Calculations on Li2Zn3Al [P63/mmc] with r2SCAN meta-GGA yield a volume of 16 Å³/atom.

With r2SCAN+rVV10, we obtain for YI [R-3m, #166] a volume of 35 Å³/atom.

Calculations on Ba2AsI [R-3m, #166] with r2SCAN+rVV10 yield a volume of 41 Å³/atom.

With r2SCAN meta-GGA, we obtain for NbMg3O4N [P1, #1] a volume of 11 Å³/atom.

Calculations on Pt2PdMg2Na [P4/mmm, #123] with r2SCAN meta-GGA yield a volume of 16 Å³/atom.

With DFT-LDA, we obtain for Nb2Sc6C5 [R-3m, #166] a volume of 14 Å³/atom.

Calculations on ZrHfN [Cmmm, #65] with r2SCAN meta-GGA yield a volume of 16 Å³/atom.

With r2SCAN+rVV10, we obtain for HfBaTe4 [C2/m, #12] a volume of 33 Å³/atom.

With HSE06 hybrid DFT, we obtain for Li4BN5 [Cmmm, #65] a volume of 12 Å³/atom.

With r2SCAN meta-GGA, we obtain for perovskite-type Rh3NdB a volume of 15 Å³/atom. As measured, it has a volume of 14.92 Å³/atom (diffraction).

Calculations on ZnV2C MAX phase with r2SCAN meta-GGA yield a volume of 12 Å³/atom.

With r2SCAN+rVV10, we obtain for α-Ta2C a volume of 14 Å³/atom. In the lab, Ta2C (P-3m1) shows a volume of 13.77 Å³/atom (293 K, diffraction).

With r2SCAN+rVV10, we obtain for Rb4Hg3Sn3F18 [P-3] a volume of 17 Å³/atom.

Calculations on SnTi2 [P63/mmc, #194] with DFT (PBEsol) yield a volume of 18 Å³/atom. Measurements on SnTi2 (P63/mmc) find a volume of 17.81 Å³/atom (diffraction).

Calculations on CsCl-type TlCa [Pm-3m, #221] with r2SCAN meta-GGA yield a volume of 29 Å³/atom. When it is measured, the volume is 28.47 Å³/atom (diffraction).

Calculations on YPd6Pb [Fm-3m] with DFT (PBEsol) yield a volume of 17 Å³/atom.